* Nb₂RuS₆ (Cm, monoclinic), temperature: 300: r2SCAN+rVV10 c-axis phonon thermal conductivity κph at T = 300 K (Boltzmann transport equation, r²SCAN meta-GGA) 6.88 W/m·K
* ZnSnN₂ (zinc tin nitride) (Pmc2₁, orthorhombic), temperature: 300: r2SCAN+rVV10 c-axis phonon thermal conductivity κph at T = 300 K (Boltzmann transport equation, r²SCAN meta-GGA) 54.69 W/m·K
* PKU-5 (Al4B6O15), temperature: 300: r2SCAN c-axis phonon thermal conductivity κph at T = 300 K (Boltzmann transport equation, r²SCAN meta-GGA) 24.46 W/m·K, ratio of lattice thermal conductivity to coefficient of linear thermal expansion at 300 K (r2SCAN) 3.81 MW/m
* Sc₂PdB₃C₃Bi (R3, rhombohedral), temperature: 300: r2SCAN c-axis phonon thermal conductivity κph at T = 300 K (Boltzmann transport equation, r²SCAN meta-GGA) 3.17 W/m·K
* MgGa₂GeN₄ (I4̄2m, tetragonal), temperature: 300: r2SCAN c-axis phonon thermal conductivity κph at T = 300 K (Boltzmann transport equation, r²SCAN meta-GGA) 89.52 W/m·K, relative increase in r²SCAN κ_lat at T = 300 K on removing phonon-isotope scattering 8.8 %
* Ra2TiSi2O8 (P4bm), temperature: 300: r2SCAN c-axis phonon thermal conductivity κph at T = 300 K (Boltzmann transport equation, r²SCAN meta-GGA) 0.99 W/m·K
* LaY3O6 (Ia-3), temperature: 300: r2SCAN c-axis phonon thermal conductivity κph at T = 300 K (Boltzmann transport equation, r²SCAN meta-GGA) 6.96 W/m·K
* Cs2Rb6AuIn11 (R-3c), temperature: 300: r2SCAN c-axis phonon thermal conductivity κph at T = 300 K (Boltzmann transport equation, r²SCAN meta-GGA) 0.25 W/m·K
* Ba₃LaAlTiO₈ (Pc, monoclinic), temperature: 300: r2SCAN c-axis phonon thermal conductivity κph at T = 300 K (Boltzmann transport equation, r²SCAN meta-GGA) 1.17 W/m·K
* Ag₂BeGeTe₄ (I4̄, tetragonal), temperature: 300: r2SCAN+rVV10 c-axis phonon thermal conductivity κph at T = 300 K (Boltzmann transport equation, r²SCAN meta-GGA) 1.34 W/m·K
* Mg2SnS4 (Cmmm), temperature: 300: r2SCAN+rVV10 c-axis phonon thermal conductivity κph at T = 300 K (Boltzmann transport equation, r²SCAN meta-GGA) 7.93 W/m·K
* ScGeSbTe₄ (Pnma, orthorhombic), temperature: 300: r2SCAN+rVV10 c-axis phonon thermal conductivity κph at T = 300 K (Boltzmann transport equation, r²SCAN meta-GGA) 0.80 W/m·K
* MgBeC (P4/nmm, tetragonal), temperature: 300: r2SCAN+rVV10 c-axis phonon thermal conductivity κph at T = 300 K (Boltzmann transport equation, r²SCAN meta-GGA) 11.26 W/m·K
* BaSe2 (C2221), temperature: 300: r2SCAN+rVV10 c-axis phonon thermal conductivity κph at T = 300 K (Boltzmann transport equation, r²SCAN meta-GGA) 1.52 W/m·K
* IrSiSe (P2₁/c, monoclinic), temperature: 300, grain: 20: r2SCAN+rVV10 c-axis phonon thermal conductivity κph at T = 300 K (Boltzmann transport equation, r²SCAN meta-GGA) 27.42 W/m·K
* GeTe2 (I41/acd), temperature: 300: r2SCAN c-axis phonon thermal conductivity κph at T = 300 K (Boltzmann transport equation, r²SCAN meta-GGA) 0.30 W/m·K
* Tl₄In₈SnSi₂Te₁₉ (C2, monoclinic), temperature: 300: r2SCAN+rVV10 c-axis phonon thermal conductivity κph at T = 300 K (Boltzmann transport equation, r²SCAN meta-GGA) 0.23 W/m·K
* MoTe2 (R-3m), temperature: 300: r2SCAN+rVV10 c-axis phonon thermal conductivity κph at T = 300 K (Boltzmann transport equation, r²SCAN meta-GGA) 1.20 W/m·K [measured: MoTe2 (P63/mmc): thermal conductivity 2.5 W/(m K) (single crystal, along c, 300 K, TDTR)]
* PtSiS (Pca2₁, orthorhombic), temperature: 300: r2SCAN+rVV10 c-axis phonon thermal conductivity κph at T = 300 K (Boltzmann transport equation, r²SCAN meta-GGA) 42.88 W/m·K
* ZrGeO4 (I41/a), temperature: 300: r2SCAN c-axis phonon thermal conductivity κph at T = 300 K (Boltzmann transport equation, r²SCAN meta-GGA) 9.53 W/m·K
* BeBON (R3m, rhombohedral), temperature: 300: r2SCAN c-axis phonon thermal conductivity κph at T = 300 K (Boltzmann transport equation, r²SCAN meta-GGA) 257.63 W/m·K
* ReAlSi (I4mm, tetragonal), temperature: 300, grain: 20: r2SCAN+rVV10 c-axis phonon thermal conductivity κph at T = 300 K (Boltzmann transport equation, r²SCAN meta-GGA) 23.93 W/m·K
* AlS (aluminium monosulfide) (P2/m, monoclinic), temperature: 300: r2SCAN c-axis phonon thermal conductivity κph at T = 300 K (Boltzmann transport equation, r²SCAN meta-GGA) 5.19 W/m·K
* NaLiGa₆Sn₂P₈ (P3m1, trigonal), temperature: 300: r2SCAN+rVV10 c-axis phonon thermal conductivity κph at T = 300 K (Boltzmann transport equation, r²SCAN meta-GGA) 1.85 W/m·K